Simulation summary

Ba2SbH (space group P4/nmm) by DD-r2SCANH with spin-orbit coupling -> calculated band gap 1.27 eV
(Se2S6)(I2) (space group No. 13) by r2SCAN+D4 -> calculated band gap 2.02 eV
Na2MnFeH6 (space group No. 160) by DFT-PBE -> calculated band gap 0.56 eV
CaIn2P2 (space group No. 194) by GW (G₀W₀@r2SCAN) -> calculated band gap 1.26 eV
AgHg2AuO4 (space group No. 2) by vdW-DF3-opt2 -> calculated band gap 0.79 eV
corundum-type titanium(III) oxide by TASK -> calculated band gap 0.00 eV; vs observed: band gap = 0.1 eV (corundum, earlier experiment)
Zr2Ti3CuSb3 (space group P63/mcm) by r2SCAN+rVV10 -> calculated band gap 0.00 eV
L21 Au2TiIn by DFT-PBE -> calculated band gap 0.00 eV
lead indium tantalate (space group No. 225) by DFT-HSE06 -> calculated band gap 3.74 eV
Li5CuF6 (space group No. 12) by DFT-HSE06 -> calculated band gap 4.25 eV
Fe4CrO8 (space group No. 160) by r2SCAN+U -> calculated band gap 1.18 eV
ThVN3 (space group R3c) by DFT-HSE06 -> calculated band gap 2.01 eV
rubidium tellurite (space group No. 12) by an optimally tuned hybrid with spin-orbit coupling -> calculated band gap 6.18 eV
LuIr3B (space group No. 187) by DFT-r2SCAN -> calculated band gap 0.00 eV
LiLa2TaO6 (space group No. 87) by DFT-r2SCAN -> calculated band gap 4.15 eV
KMnCl3 (space group Pnma) by r2SCAN+U -> calculated band gap 4.67 eV
rhombohedral graphite (C) (space group R-3m) by DFT-HSE06 -> calculated band gap 0.00 eV; vs observed: C (phase not stated): band gap = 5.2 eV
Ca2LaH7 (space group No. 44) by r2SCANh -> calculated band gap 1.83 eV
Mg2ZnP2 (space group No. 14) by HSEsol -> calculated band gap 1.43 eV
CsKAu2 (space group C2/c) by DFT-HSE06 -> calculated band gap 1.50 eV
Al3BO6 (space group P31m) by DFT-HSE06 -> calculated band gap 7.53 eV
(NH4)2S4 (space group No. 18) by DD-RSH-CAM -> calculated band gap 4.80 eV
diopside (CaMgSi2O6) (space group C2/c) by DFT-HSE06 -> calculated band gap 6.97 eV
(Br2)(NH3)2 (space group No. 12) by r2SCAN+D4 -> calculated band gap 2.67 eV
Cd3BeS4 (space group No. 186) by DFT-HSE06 -> calculated band gap 2.77 eV
MgBeSiO4 (space group No. 82) by DD-r2SCANH -> calculated band gap 9.39 eV
Na7Ge2SbO10 (space group C2/m) by DFT-HSE06 -> calculated band gap 3.97 eV
manganese(III) oxide (space group No. 71) by r2SCAN+U -> calculated band gap 0.00 eV; vs observed: Mn2O3 (ζ, perovskite, P-1): band gap = 0.45 eV (direct)
V4Se5S4I4 (space group P4/nmm) by r2SCAN+D4 -> calculated band gap 0.84 eV
Li5Mn4N6 (space group Cm) by DFT-r2SCAN -> calculated band gap 0.49 eV
strontium hydroxide (space group No. 8) by r2SCAN+rVV10 -> calculated band gap 3.97 eV
Sr3CTe (space group Pm-3m) by DFT-HSE06 -> calculated band gap 0.00 eV